Task: estimate the r2SCAN result for FeV2N3 (P-6m2).
Answer: average volume per atom 8 A^3/atom

Task: estimate the r2SCAN result for PdTi8As4Te8 (P3m1).
Answer: average volume per atom 24 A^3/atom

Q: What does r2SCAN give for Ni3Ir3B5 (Cmcm)?
A: The average volume per atom is 10 A^3/atom.

Task: estimate the r2SCAN result for NbB2 (P-3m1).
Answer: average volume per atom 10 A^3/atom

Q: What does r2SCANh give for RbGaH3 (P21/c)?
A: The average volume per atom is 19 A^3/atom.

Task: estimate the r2SCAN result for TaNbC (Pmc21).
Answer: average volume per atom 14 A^3/atom

Q: What does r2SCAN give for Hf5N4Te3 (P-6m2)?
A: The average volume per atom is 18 A^3/atom.

Q: What does r2SCAN give for Hf6Zr3N (Cmc21)?
A: The average volume per atom is 21 A^3/atom.

Task: estimate the r2SCAN result for GdAg7NbV7O8F32 (P1).
Answer: average volume per atom 13 A^3/atom

Task: estimate the r2SCAN result for Hf2Ta6N9 (Amm2).
Answer: average volume per atom 12 A^3/atom

Q: What does HSE06 give for Ga23Ge2As12P11 (P3m1) (NM calculation)?
A: The average volume per atom is 22 A^3/atom.

Q: What does r2SCAN give for Ac2AgPO2 (P63/mmc)?
A: The average volume per atom is 21 A^3/atom.

Task: estimate the r2SCAN result for RbTa8B2Te8 (P4/m).
Answer: average volume per atom 27 A^3/atom

Q: What does r2SCAN give for Mg2S2Cl3 (P-1)?
A: The average volume per atom is 26 A^3/atom.

Task: estimate the r2SCAN+U result for Ca2Co3O8 (P-1).
Answer: average volume per atom 11 A^3/atom

Task: estimate the r2SCAN result for Hf2In (P6_3/mmc).
Answer: average volume per atom 23 A^3/atom

Q: What does r2SCANh give for Ag15Pd2Ir15S32 (R-3m)?
A: The average volume per atom is 19 A^3/atom.

Q: What does r2SCAN give for CsSc2Zr2N5 (Cmmm)?
A: The average volume per atom is 15 A^3/atom.

As measured, Al4CO4 (Cmc21) has a volume of 12.46 Å³/atom (diffraction).
Q: What does r2SCAN give for Al4CO4 (P2_1)?
A: The average volume per atom is 12 A^3/atom.

Q: What does r2SCAN give for SrAgTe2 (P4/nmm)?
A: The average volume per atom is 30 A^3/atom.

Q: What does r2SCAN+U give for Gd7Cu16TiO32 (P1)?
A: The average volume per atom is 11 A^3/atom.

Q: What does r2SCAN give for CuBe2ScO4 (P-3m1)?
A: The average volume per atom is 10 A^3/atom.

Q: What does r2SCAN give for LuCoSi (Pnma)?
A: The average volume per atom is 16 A^3/atom.

Task: estimate the r2SCAN+rVV10 result for NaSr3GaSb2Te2 (P21/c).
Answer: average volume per atom 33 A^3/atom